First-principles data

Ti2ZrMoS8 (P2/m), cell parameters taken from Ti2ZrMoSe8 by rVV10 => calculated bandgap 0.00 eV
TaMoC2 (P-6m2), shear strain of +2.25% between the [0001] and [11-20] directions by LAK => calculated bandgap 0.00 eV
B2 RuAl (Pm-3m) by HISS+SOC => calculated bandgap 0.00 eV [expt.: band gap = 0 eV (metallic, no gap)]
Ga2SeS (P-6m2) by GW (G0W0@PBEsol) => calculated bandgap 2.10 eV
SnGeSeTe (Pm), +1.5% biaxial strain in the (001) plane by LDA => calculated bandgap 0.50 eV
TaNb2MoCo8 (P3m1), at a pressure of 5 GPa by PBEsol => calculated bandgap 0.00 eV
SrLu2HfO6 (R-3) by DD-RSH-CAM => calculated bandgap 6.99 eV
UNi2P2 (I4/mmm), +2.25% uniaxial strain along [110] by PBEsol+SOC => calculated bandgap 0.00 eV
LaCoH5 (Immm), at 8 GPa by PBEsol => calculated bandgap 0.00 eV
Hg3Mg3SSe5 (P3m1) by vdW-DF-cx => calculated bandgap 0.17 eV
Ni9ZnSb2 (P4/mmm) by LDA => calculated bandgap 0.00 eV
Mg2PbSe2Te (Cmc21), cell parameters taken from Mg2CdSe2Te by PBE0 => calculated bandgap 2.90 eV
In5GaSb6 (P3m1), at a pressure of 8 GPa by optB88-vdW => calculated bandgap 0.00 eV
K2Mg2SbBi (P4mm) by HSE06 => calculated bandgap 1.42 eV
H-type La2Si2O7 (P-1), under uniaxial strain of +0.8% in the [010] direction by DD-RSH-CAM => calculated bandgap 8.57 eV
Pd3In (Fm-3m), cell parameters taken from Pd3Al by HSE06 => calculated bandgap 0.00 eV
CuF2 (Cmce) by optB88-vdW (remark: not the ground state; doubtful: the run may have ended in a false, metastable or unconverged electronic or spin state) => calculated bandgap 0.00 eV
TiCl2 (Fmm2) by HSE06+D3 => calculated bandgap 1.30 eV
MgCdZn2S4 (I-42m), biaxial ε_∥ = +2.25%, (001) plane by HSE06 => calculated bandgap 3.06 eV
NaSrRhF6 (P312), biaxial ε_∥ = +0.8%, (0001) plane by HSE06 => calculated bandgap 4.67 eV
Pb2BeSTe2 (I4/mmm), at a pressure of 4.5 GPa by r2SCAN => calculated bandgap 0.78 eV
NiAg2CuIn2 (P3m1) by HSE12s => calculated bandgap 0.00 eV
Rh2CuAl (P2/m), cell parameters taken from Ni2CuAl by OFR2 => calculated bandgap 0.00 eV
monoclinic InNbO4, under uniaxial strain of +0.8% in the [100] direction by HSE06 => calculated bandgap 4.78 eV